Within PBEsol, Ba2SrAg (space group P4mm) (on the lattice of Ba2SrZn) is found to have an avg. NN distance rNN of 3.542 angstrom and a mean distance d_avg of the 8 nearest atoms from the Ag site of 3.400 angstrom.
Ba2ClInO3 (space group P4/nmm) was studied in SCAN+rVV10, where its computed E_gap equals 2.6 eV.
Within PET-MAD-S 1.6 (machine-learned potential), MoP4 (space group C2/c) is found to have an atomic volume of 16 A^3/atom.
AlCo5Ta2 (space group C222) (+2.4% uniaxial strain parallel to [100]) was studied in EAM (force field), where its atomic volume equals 13 A^3/atom.
Cd2Mg2O5Zn (space group Imm2) was studied in PBEsol+U+SOC, where its computed E_gap equals 0.9 eV.
Within PBEsol, CsMg2RbSb2 (space group P4mm) (remark: doubtful) is found to have an ε(0) of 12.
Cl2F2La2Se (space group R-3m) (+2.4% uniaxial strain parallel to [1-100]) was studied in PET-MAD-S 1.6+D3(BJ) (machine-learned potential), where its lowest zone-centre optic mode frequency (negative when imaginary) equals 51.26 1/cm.
Within r²SCAN, c-BN (shear strain of +2.25% between the [110] and [001] directions) is found to have a lowest zone-centre optic mode frequency (negative when imaginary) of 1008 1/cm, an average lattice thermal conductivity at 300 K of 796.0 W/(m·K) and a lattice thermal conductivity (κxx + κyy + κzz)/3 at 300 K with one isotope per element of 1780 W/(m·K). In the lab, unstrained BN (cubic, F-43m) shows a thermal conductivity of 760 W/(m K) (300 K).
Within HSE06+BSE, Ga2GeN4Zn (space group I-42m) (+1.5% (001) biaxial strain) is found to have a n at 589 nm including e–h interaction of 2.453.
SrCaAgSb (space group F-43m) was studied in PET-OMAD-S (machine-learned potential), where its polycrystalline longitudinal elastic wave velocity vl equals 3.606 km s⁻¹, its S-wave velocity of the polycrystalline material equals 2.091 km s⁻¹ and its θD from elastic constants equals 228.2 K.
Within PBEsol, AuCa2NPt (space group P4/mmm) is found to have a bulk modulus B of 87 GPa.
CdSe (space group Fm-3m) (-2.4% biaxial strain in the (110) plane) was studied in AM05, where its near-Fermi-level density of states (DOS, window half-width ≈ 0.2 eV) equals 0.282 states/eV per atom, its average vF equals 4.248 10⁵ m/s, its strain energy equals 9.977 meV atom⁻¹ and its ⟨σ∥⟩ (tension positive) equals -2.914 GPa.
Zr4ZnGa (space group I422) was studied in r²SCAN, where its ρ0λ along c equals 10.39 10⁻¹⁶ Ω m².
BaGeIn2Mg (space group Imm2) was studied in optB86b-vdW, where its atomic volume equals 27 A^3/atom.
Within r²SCAN, Al3NP2 (space group C222) (remark: without LO-TO splitting) is found to have an ω_max(Γ) of 590 1/cm.
Within MS2, Al2AsBi2In (space group P3m1) is found to have a near-Fermi-level density of states (DOS, window half-width ≈ 0.2 eV) of 0.061 states/eV per atom.
beta-H3RbSi was studied in r²SCAN, where its hole effective mass (harmonic mean over directions) equals 1.079 m0, its modulus of rigidity (Hill average) equals 7.50 GPa, its Hill-averaged Young's modulus equals 18.62 GPa, its νH equals 0.242 and its polycrystalline longitudinal elastic wave velocity vl equals 3.221 km s⁻¹.
Within PBEsol, YScCu2Ga2 (space group P-3m1) (at 6 GPa) is found to have a lowest zone-centre optic mode frequency (negative when imaginary) of 90.89 1/cm.
AlGaIn2P4 (space group Amm2) was studied in r²SCAN, where its formation energy per atom equals -0.5 eV per atom.
Sc2HfAlC (space group P4/mmm) was studied in r2SCAN+SOC, where its formation energy per atom equals -0.7 eV per atom.
rock-salt TiN (space group Fm-3m) (+1.2% biaxial strain in the (111) plane) was studied in r²SCAN, where its atomic volume equals 10 A^3/atom. Experimentally, unstrained TiN (Fm-3m) has a volume of 9.49 Å³/atom (diffraction).
Within optPBE-vdW, SSeW (space group C2/m) is found to have a near-Fermi-level density of states (DOS, window half-width ≈ 0.2 eV) of 0.385 states/eV per atom.
Sr2Cu (space group Fm-3m) (on the lattice of Sr2Rh) was studied in TM, where its average vF equals 3.720 10⁵ m/s.
Within r²SCAN, Cu2Rb2SSe (space group Amm2) (remark: doubtful) is found to have a hole effective mass (harmonic mean over directions) of 0.630 m0.
Within PBEsol, N6Pb3W2 (space group I4/mmm) (keeping the Ca3W2N6 lattice) is found to have a near-Fermi-level density of states (DOS, window half-width ≈ 0.4 eV) of 0.143 states/eV per atom.
Within ωB97X, Al4AsSb3 (space group Pmm2) (keeping the Ga4AsSb3 lattice) is found to have a computed min. direct gap of 5.718 eV.
AlCa3Cd2 (space group P4/mmm) (keeping the Ca3Mg2Al lattice) was studied in HSE06, where its computed E_gap equals 0.0 eV.
Cu2SbTi (space group P4/mmm) was studied in r²SCAN, where its formation energy per atom equals -0.2 eV per atom.
INaO6Sr2 (space group R-3) was studied in r²SCAN (remark: doubtful), where its hole effective mass (harmonic mean over directions) equals 2.611 m0.
Within mBEEF, ScZnGaGe (space group Pmmm) is found to have an atomic volume of 17 A^3/atom.
Within HSE06, AsGaInP (space group P3m1) (-0.8% (10-10) biaxial strain) is found to have a computed E_gap of 0.8 eV.
BrSbSe (space group P3m1) was studied in LDA, where its maximum zone-centre vibrational frequency of the computational cell equals 217.9 1/cm.